Computed values

BAlSbAs (Pc), superlattice with a 2 + 2 repeat by GGA-PBEsol → volume per atom 20.4 Å³/atom
AlGaAs2 (P3m1), 1 + 1 superlattice by GFN1-xTB (tight binding) → volume per atom 22.8 Å³/atom
Sc2AlInN4 (I-4m2), superlattice with a 1 + 1 repeat by GGA-PBEsol → volume per atom 11.0 Å³/atom
Rb2Au6P2IBr (P3m1), superlattice with a 2 + 2 repeat by GGA-PBE → volume per atom 34.0 Å³/atom
TaInSeS (Pmc2_1), superlattice with a 2 + 2 repeat by GGA-PBEsol → volume per atom 21.7 Å³/atom
Y2Au2SnGe (P3m1), 1 + 1 superlattice by GGA-PBE → volume per atom 22.6 Å³/atom
Hf2TiSnC2O2 (Pm), 1 + 1 superlattice by SevenNet-0 (machine-learned potential) → volume per atom 14.5 Å³/atom
SrTiO3 (strontium titanium oxide) (P4mm) by MACE-MPA-0 (machine-learned potential) → volume per atom 12.3 Å³/atom; vs experimental value: SrTiO3 (Pm-3m): volume = 11.85 Å³/atom (diffraction)
Cu2NiSn (Cmcm) by GGA-PBE → volume per atom 14.0 Å³/atom; vs experimental value: Cu2NiSn (Fm-3m): volume = 13.26 Å³/atom (diffraction)
GaN (gallium(III) nitride) by GGA-PBEsol → volume per atom 11.4 Å³/atom; vs experimental value: volume = 11.52 Å³/atom (diffraction)
LaRhAs (I4_1md) by GGA-PBEsol → volume per atom 21.4 Å³/atom; vs experimental value: volume = 21.84 Å³/atom (diffraction)
GeSi2C3 (P6_3mc) by SCAN → volume per atom 10.9 Å³/atom
ZrSnSe4 (C2/m) by PBE+D3(BJ) → volume per atom 25.2 Å³/atom
Pt3PdSi2Ge2 (P1), superlattice with a 2 + 2 repeat by PET-OMat-S (machine-learned potential) → volume per atom 16.0 Å³/atom
L10 AgPd, superlattice with a 1 + 1 repeat by EAM (force field) → volume per atom 15.7 Å³/atom
PdPtTe2Se2 (P3m1), superlattice with a 2 + 2 repeat by SevenNet-l3i5 (machine-learned potential) (remark: doubtful: it relaxed to a cell whose proportions differ from the given one's by over 8%) → volume per atom 24.4 Å³/atom
NbN (niobium mononitride) (I4_1md) by GGA-PBEsol → volume per atom 10.6 Å³/atom; vs experimental value: NbN (Fm-3m): volume = 10.47 Å³/atom (diffraction)
TaNbCN (P3m1), superlattice with a 4 + 4 repeat by GGA-PBEsol → volume per atom 10.7 Å³/atom
LaLu2AlO6 (R3) by r²SCAN → volume per atom 13.1 Å³/atom
cubic perovskite potassium niobium oxide by MACE-MPA-0 (machine-learned potential) → volume per atom 13.4 Å³/atom; vs experimental value: KNbO3 (P4mm): volume = 12.98 Å³/atom (diffraction)
YScIn2N4 (Cm) by MACE-MPA-0 (machine-learned potential) → volume per atom 13.1 Å³/atom
PbGePAs (Cm) by GGA-PBEsol → volume per atom 21.7 Å³/atom
Co2PdPtNi2 (P3m1), superlattice with a 2 + 2 repeat by EAM (force field) → volume per atom 12.4 Å³/atom
LuZr (P-6m2), superlattice with a 1 + 1 repeat by r2SCAN+rVV10 → volume per atom 25.5 Å³/atom